compound & symmetry & case & theory & remark & result & expt. \\
\hline
Mg2Ga & P31c & - & DFT (r2SCAN) & - & density of states within about 0.4 eV of the Fermi level 0.307 states/eV per atom & - \\
Zr3NbC2N2 & R-3m & molybdenum replacing niobium, 1 in every 4 substituted & DFT-PBEsol & - & density of states within about 0.4 eV of the Fermi level 0.310 states/eV per atom & - \\
HNiOCl & R3m & (010) surface, 6.5 Å film & DFT (r2SCAN) & doubtful: the result may have an error that comes from the set-up or the analysis & largest spin moment on one atom 1.656 μB & - \\
Y2FePt3Si4 & C222 & gallium replacing silicon (site 1 of 3), 1 in every 12 substituted & HSE12s & doubtful: the average over energy may be far from the value at the Fermi level itself, and can even change the other way & density of states within about 0.4 eV of the Fermi level 0.298 states/eV per atom & - \\
SnGe2SiSe8 & P-4 & tellurium replacing selenium (next to 1 Ge and 1 Si), 1 in every 16 substituted & DFT (r2SCAN) & - & calculated widest gap near the Fermi level 1.816 eV; calculated gap between filled and empty levels 1.816 eV & - \\
Rb2MnCl5Br & I4mm & neutral antisite chlorine on the bromine sublattice, 36-atom supercell, elemental reference states & DFT (LDA) & doubtful: it includes the strain energy of another functional's geometry & defect formation energy -0.23 eV & - \\
NaAgTeI6 & R3 & - & PBEsol+D3 & - & energy of formation -0.83 eV per atom & - \\
Sn2GeSi2(110) & C2/m & 8.2 Å film with H-terminated surfaces & HSEsol & doubtful: this k-mesh is coarse for a metal & ionization potential 5.12 eV & - \\
KCr5S8 & C2/m & - & SCAN+rVV10 & not the ground state & calculated widest gap near the Fermi level 1.172 eV; calculated gap between filled and empty levels 1.172 eV & - \\
CoBiAsO5 & P-1 & - & SCAN+rVV10 & - & largest spin moment on one atom 2.702 μB & - \\
CsAgF3 & I4/mcm & O substituting for F (5-fold site), 16.7% O & DFT (LDA) & - & density of states within about 0.4 eV of the Fermi level 0.613 states/eV per atom & - \\
ZrAuIn & F-43m & (110) surface, 20.4 Å film & DFT (r2SCAN) & - & work function 4.11 eV & - \\
CaIrGaAl & R3m & neutral Ga vacancy, 52-atom cell & AM05 & - & density of states within about 0.4 eV of the Fermi level 0.438 states/eV per atom & - \\
In3Al2P5(100) & C2 & 9.0 Å thick film & DFT-PBEsol & - & ionization potential 4.73 eV & - \\
V3Au2 & I4/mmm & (110) surface, 4.3 Å film & DFT-PBEsol & - & density of states within about 0.2 eV of the Fermi level 0.931 states/eV per atom & - \\
Sr2Au3Ga6 & P31m & neutral Ga vacancy (4-fold site), 33-atom cell, from the pure elements & DFT (r2SCAN) & - & defect formation energy 1.16 eV & - \\
Sc7TaAg4Zn4 & I4/mmm & near configuration & r2SCAN+SOC & doubtful: it includes the strain energy of another functional's geometry & interaction energy of the pair (negative for attraction) -0.413 eV & - \\
Cu3N & Pm-3m & germanium replacing nitrogen, 1 in every 8 substituted & hybrid DFT (HSE06) & - & calculated gap between filled and empty levels 0.000 eV & - \\
Zr5CN4 & Immm & - & DFT (r2SCAN) & - & energy of formation -1.80 eV per atom & - \\
Co2Pt5Ni5 & C2/m & neutral cobalt vacancy, 36-site supercell & DFT (r2SCAN) & - & density of states within about 0.4 eV of the Fermi level 0.944 states/eV per atom; spin polarisation near the Fermi level -61.49 %; net spin moment of the cell 29.01 μB; largest spin moment on one atom 2.256 μB & - \\
CoAuIn(11-20) & P3m1 & 8.9 Å thick film & DFT-PBEsol & - & surface energy 0.85 J/m² & - \\
In3GaAs4 & Amm2 & - & HSE12s+SOC & - & calculated band gap 0.50 eV & In3GaAs4 (alloy, F-43m): band gap 0.57 eV (13 K, photoluminescence) \\
Ag2CuSbSe4(100) & I-42m & 14.3 Å thick film & DFT (r2SCAN) & - & density of states within about 0.2 eV of the Fermi level 0.393 states/eV per atom & - \\
CaLaSi2 & Cmcm & - & DFT-PBEsol & - & bulk modulus 58 GPa & - \\
rutile GeO2 & - & molybdenum replacing germanium, 1 in every 16 substituted & SCAN+rVV10 & doubtful: differences from other cells or methods may come from unequal k-meshes, smearings or other settings & largest spin moment on one atom 1.649 μB & - \\
U3Pd3Sb4 & I-43d & bismuth replacing antimony, 1 in every 16 substituted & DFT-PBEsol & - & lattice constant a 9.601 Å; mean distance from the doped site to its 3 nearest neighbours 2.771 Å; change in volume per atom 0.432 % & - \\
PdCu5Zn6 & C2/m & indium replacing zinc (next to 6 Cu, 2 Pd and 4 Zn), 1 in every 18 substituted & hybrid DFT (HSE06) & doubtful: it relaxed to a cell whose proportions differ from the given one's by over 8% & density of states within about 0.4 eV of the Fermi level 0.214 states/eV per atom & - \\
Sr4Ag & Pm-3m & - & DFT-PBEsol & - & density of states within about 0.4 eV of the Fermi level 1.004 states/eV per atom & - \\
L21 TiCu2Al & - & mercury replacing aluminum, 1 in every 8 substituted & DFT (r2SCAN) & - & substitution energy 1.11 eV & - \\
MoO3-II & P21/m & gadolinium replacing molybdenum, 1 in every 8 substituted & DD-r2SCANH & - & calculated gap between filled and empty levels 3.074 eV; net spin moment of the cell 4 μB; largest spin moment on one atom 6.815 μB & - \\
Sc5Cu5O13 & P1 & zinc replacing copper (site 5 of 5), 1 in every 10 substituted & r2SCAN+D3(BJ)-ATM & - & net spin moment of the cell 4.995 μB; largest spin moment on one atom 0.621 μB & - \\
BaZrP2 & R-3m & - & HSE12s & - & calculated band gap 0.00 eV & - \\